1. C6H6N4O2 (P-1), +3% biaxial strain in the (001) plane: PET-OMAD-S+D3(BJ) (machine-learned potential) volume per atom 9 Å³ per atom [measured: unstrained C6H6N4O2 (P-1): volume 9.31 Å³/atom (153 K, diffraction)]
2. Rb2AgRuF6 (rubidium silver ruthenium fluoride) (Fm-3m): DFT (PBEsol) volume per atom 16 Å³ per atom
3. C5FeO5 (C2/c), at 1 GPa: HSE06+D3 volume per atom 15 Å³ per atom [measured: C5FeO5 (C2/c) at ambient pressure: volume 16.01 Å³/atom (diffraction)]
4. V2CoIrSi2 (vanadium cobalt iridium silicide) (P-4m2), -1% uniaxial strain along [110]: PET-MAD-S 1.6 (machine-learned potential) volume per atom 14 Å³ per atom
5. WInCl6 (tungsten indium chloride) (F-43m): DFT (r2SCAN) volume per atom 29 Å³ per atom
6. MgCd2SnSe4 (magnesium cadmium tin selenide) (Imm2): vdW-DF volume per atom 33 Å³ per atom
7. Mg-Zn-La-In compound MgZnLa2In2 (Cmcm): DFT (r2SCAN) volume per atom 28 Å³ per atom
8. CsEuTe2 (cesium europium telluride) (P63/mmc): DFT (r2SCAN) volume per atom 43 Å³ per atom
9. alpha-elemental magnesium, +1% biaxial strain in the (0001) plane: EAM (force field) volume per atom 23 Å³ per atom [measured: unstrained Mg (P63/mmc): volume 23.24 Å³/atom (diffraction)]
10. Sr2ZrPdO6 (strontium zirconium palladium oxide) (Fm-3m): MACE-MPA-0 (machine-learned potential) volume per atom 14 Å³ per atom
11. BaTaNO2 (P4/mmm): SevenNet-l3i5 (machine-learned potential) volume per atom 14 Å³ per atom
12. Sc-Li-Al-Sn compound ScLiAlSn (Pmmm): HSE12s volume per atom 19 Å³ per atom
13. CoNi5 (P2/m), +1.5% biaxial strain in the (100) plane: SOGGA11 volume per atom 12 Å³ per atom
14. Cs2SiH6 (Fm-3m), +1% uniaxial strain along [001]: GAM volume per atom 18 Å³ per atom
15. Nb2AlC MAX phase (P63/mmc), +3.6% uniaxial strain along [11-20]: DFT (r2SCAN) volume per atom 15 Å³ per atom
16. C3H6N8 (P-1), at 1 GPa: PET-OMAD-S+D3(BJ) (machine-learned potential) volume per atom 8 Å³ per atom [measured: C3H6N8 (P-1) at ambient pressure: volume 8.57 Å³/atom (150 K, diffraction)]
17. LaAg2BiO2Se2 (P4mm): SevenNet-0 (machine-learned potential) volume per atom 20 Å³ per atom
18. Y2BiO2 (yttrium bismuth oxide) (I4/mmm), at 2.5 GPa: PET-OMAD-S (machine-learned potential) volume per atom 19 Å³ per atom
19. zinc monoselenide (P42/mnm), -0.75% biaxial strain in the (100) plane: Stillinger-Weber (force field) volume per atom 25 Å³ per atom [measured: unstrained ZnSe (F-43m): volume 22.55 Å³/atom (diffraction)]
20. HgInTeI (P3m1), -0.8% biaxial strain in the (0001) plane: rVV10 volume per atom 37 Å³ per atom
21. Cr-Fe-Ga compound Cr2FeGa (F-43m): PET-OMat-S (machine-learned potential) volume per atom 12 Å³ per atom
22. Hf-Co-Au compound Hf4Co3Au (Pm): DFT (PBEsol) volume per atom 16 Å³ per atom
23. Y-Ru-Ir compound YRuIr (Imma), -2.4% biaxial strain in the (001) plane: DFT (r2SCAN) volume per atom 18 Å³ per atom
24. Rb2PbCl4 (rubidium lead chloride) (C2/m): DFT (r2SCAN) volume per atom 32 Å³ per atom